Within MACE-MPA-0 (machine-learned potential), WMoO₆ (P4mm) is found to have a volume of 15 Å3/atom. Within LDA, TaWMoAs3 (Pm) is found to have a volume of 16 Å3/atom. Mo₂CuLi₂O₈ (P-1) was studied in PET-OMat-S (machine-learned potential), where its volume equals 11 Å3/atom. IrTeSe (Cm) was studied in PET-OMat-S (machine-learned potential), where its volume equals 22 Å3/atom. Within PBEsol, NiCoGeSi (P2₁/m) is found to have a volume of 12 Å3/atom. Within PET-OMat-S (machine-learned potential), Al₄InP₅ (R3m) is found to have a volume of 22 Å3/atom. Within PBEsol, TiNbN2 (I41/amd) is found to have a volume of 10 Å3/atom. Within PW91, BaSrTi2O6 (I4mm) is found to have a volume of 13 Å3/atom. Within rigid-ion Morse (force field), SnGeO4 (P21/c) is found to have a volume of 10 Å3/atom. Ga₄ZnMgO₈ (F-43m) was studied in PBE, where its volume equals 11 Å3/atom. GeSiO₄ (I-4) was studied in r2SCAN, where its volume equals 15 Å3/atom. Within PBEsol, vacancy-ordered double perovskite rubidium hexachloropalladate is found to have a volume of 26 Å3/atom. When Rb2PdCl6 (Fm-3m) is measured, the volume is 27.69 Å³/atom (diffraction). Ga2NP (P3m1) was studied in PBEsol, where its volume equals 16 Å3/atom. CsBa (Pm-3m) was studied in PBEsol, where its volume equals 76 Å3/atom. Within LDA, 4H hexagonal silver is found to have a volume of 16 Å3/atom. In the lab, it shows a volume of 18.04 Å³/atom (diffraction). Within PBE, BeGeAsP (Pm) is found to have a volume of 19 Å3/atom.